Simulation summary

Q: What does DFT-LDA give for LuCCl (#12) (compare: mixture)?
A: The volume in the local-density approximation is 17.31 A^3/atom and the LDA-calculated formation enthalpy ΔH_f at 0 K is -1.342 eV atom⁻¹.

Task: estimate the DFT-LDA result for beta-Li3N (compare: structure).
Answer: volume in the local-density approximation 7.95 A^3/atom and LDA-calculated formation enthalpy ΔH_f at 0 K -0.577 eV atom⁻¹
In experiments on Li3N (P6/mmm), the volume is 11.36 Å³/atom (diffraction) and the formation enthalpy is -164.6 kJ/mol (298 K).

Q: What does DFT-LDA give for Mo2MnB4 (#71) (compare: mixture)?
A: The volume in the local-density approximation is 8.84 A^3/atom, the LDA-calculated formation enthalpy ΔH_f at 0 K is -0.368 eV atom⁻¹ and the LDA max. site moment is 1.42 Bohr magnetons.

Task: estimate the DFT-LDA result for Ti2ZnN (P63/mmc) (compare: structure).
Answer: volume in the local-density approximation 12.39 A^3/atom and LDA-calculated formation enthalpy ΔH_f at 0 K -1.248 eV atom⁻¹

Task: estimate the DFT-LDA result for BaIn2Te4 (#66) (compare: elements).
Answer: volume in the local-density approximation 35.22 A^3/atom and LDA-calculated formation enthalpy ΔH_f at 0 K -0.753 eV atom⁻¹

Q: What does DFT-LDA give for Y3Cu4Si4 (#71) (compare: mixture)?
A: The volume in the local-density approximation is 15.86 A^3/atom and the LDA-calculated formation enthalpy ΔH_f at 0 K is -0.713 eV atom⁻¹.

Q: What does DFT-LDA give for epsilon-Ti2N (#136) (compare: elements)?
A: The volume in the local-density approximation is 11.73 A^3/atom and the LDA-calculated formation enthalpy ΔH_f at 0 K is -1.609 eV atom⁻¹.
Experimentally, Ti2N (P42/mnm) has a volume of 12.37 Å³/atom (diffraction) and a formation enthalpy of -397.4 kJ/mol (handbook value quoted as experimental).

Q: What does DFT-LDA give for B1 YTe (compare: structure)?
A: The volume in the local-density approximation is 27.38 A^3/atom and the LDA-calculated formation enthalpy ΔH_f at 0 K is -1.420 eV atom⁻¹.
Experiment gives it a volume of 28.57 Å³/atom (diffraction).

Q: What does DFT-LDA give for NdNi4In (#216) (compare: mixture) (remark: 4f levels left out)?
A: The volume in the local-density approximation is 14.05 A^3/atom and the LDA-calculated formation enthalpy ΔH_f at 0 K is -0.345 eV atom⁻¹.

Task: estimate the DFT-LDA result for ZrPtGe (Pnma) (compare: structure).
Answer: volume in the local-density approximation 16.44 A^3/atom and LDA-calculated formation enthalpy ΔH_f at 0 K -1.072 eV atom⁻¹
In experiments on it, the volume is 16.91 Å³/atom (295 K, diffraction).

Task: estimate the DFT-LDA result for Nd3CuAl5 (#10) (compare: mixture) (remark: 4f levels left out).
Answer: volume in the local-density approximation 21.25 A^3/atom and LDA-calculated formation enthalpy ΔH_f at 0 K -0.427 eV atom⁻¹

Task: estimate the DFT-LDA result for BaScCu8 (R3m) (compare: mixture).
Answer: volume in the local-density approximation 16.46 A^3/atom and LDA-calculated formation enthalpy ΔH_f at 0 K -0.001 eV atom⁻¹